Computed values

When orthorhombic HfO6S2Zr3 (Pcca) is calculated with r2SCAN meta-GGA, the bulk modulus B is 185 GPa.
We ran r2SCAN+rVV10 on trigonal Ba2Cs6Pd (P-3m1) and found that its bulk modulus B is 4 GPa.
Experimentally, CW (P-6m2) has a bulk modulus of 384 GPa (multi-anvil XRD equation of state). When delta-CW is calculated with r2SCAN meta-GGA, the bulk modulus B is 404 GPa.
When V2Mo3O14 (Pmn21) is calculated with r2SCAN+U, the bulk modulus B is 90 GPa.
When monoclinic Ca4SnTe5 (C2/m) is calculated with r2SCAN meta-GGA, the bulk modulus B is 41 GPa.
We ran r2SCAN+rVV10 on tetragonal CdSiTe4Tl2 (I-42m) and found that its bulk modulus B is 28 GPa.
When CsCu3O2 (P-3m1) is calculated with r2SCAN meta-GGA, the bulk modulus B is 21 GPa.
We ran r2SCAN meta-GGA on orthorhombic Ag2O3Si (P2_12_12_1) and found that its bulk modulus B is 78 GPa.
When hexagonal KNbSe2 (P6_3/mmc) is calculated with r2SCAN+rVV10, the bulk modulus B is 67 GPa.
When trigonal C8F18Li18Mn4Ni3O24Zn (P3) is calculated with r2SCAN meta-GGA, the bulk modulus B is 96 GPa.
We ran r2SCAN+rVV10 on trigonal BaBiTl (P3m1) and found that its bulk modulus B is 32 GPa.
When triclinic NaO8SbW2 (P1) is calculated with r2SCAN meta-GGA, the bulk modulus B is 38 GPa.
We ran r2SCAN meta-GGA on orthorhombic Au3Cu4 (Immm) and found that its bulk modulus B is 159 GPa.
We ran r2SCAN meta-GGA on tetragonal BeN2Si (P-4m2) and found that its bulk modulus B is 247 GPa.
We ran r2SCAN meta-GGA on Li2NiGeO4 (P2/c) and found that its bulk modulus B is 140 GPa.
When BiCu2O4 (Imma) is calculated with r2SCAN+U, the bulk modulus B is 110 GPa.
When orthorhombic O4SbSc (Pnc2) is calculated with r2SCAN meta-GGA, the bulk modulus B is 185 GPa.
When orthorhombic ClK3Se3 (Amm2) is calculated with r2SCAN+rVV10, the bulk modulus B is 19 GPa.
We ran r2SCAN+U on tetragonal AlBeCoO4 (P4_122) and found that its bulk modulus B is 236 GPa.
When monoclinic Ba2CdTe4 (Pc) is calculated with r2SCAN+rVV10, the bulk modulus B is 31 GPa.
We ran r2SCAN meta-GGA on cubic FeMnSiTi (F-43m) and found that its bulk modulus B is 237 GPa.
We ran r2SCAN+rVV10 on Tl4Ge8S3 (R-3m) and found that its bulk modulus B is 36 GPa.
We ran r2SCAN+rVV10 on SiS2 (P-4m2) and found that its bulk modulus B is 35 GPa.
We ran r2SCAN meta-GGA on orthorhombic CaHf2LuN4 (Imma) and found that its bulk modulus B is 211 GPa.
We ran r2SCAN meta-GGA on monoclinic LaO4Ta (P2/c) and found that its bulk modulus B is 138 GPa.
When tetragonal N2TiW (P4/mmm) is calculated with r2SCAN meta-GGA, the bulk modulus B is 342 GPa.
We ran r2SCAN meta-GGA on tetragonal Ag2CdGeTe4 (I-42m) and found that its bulk modulus B is 43 GPa.
When orthorhombic CuO2Rb (Pmmm) is calculated with r2SCAN+U, the bulk modulus B is 58 GPa.
We ran r2SCAN meta-GGA on orthorhombic Fe13Ga3 (Amm2) and found that its bulk modulus B is 155 GPa.
When rhombohedral FIr4Li5 (R-3m) is calculated with r2SCAN+rVV10, the bulk modulus B is 153 GPa.
When tetragonal Co2Si2Y (P4/nmm) is calculated with r2SCAN meta-GGA, the bulk modulus B is 161 GPa.
We ran r2SCAN meta-GGA on orthorhombic NO5Sc6 (Pmmm) and found that its bulk modulus B is 194 GPa.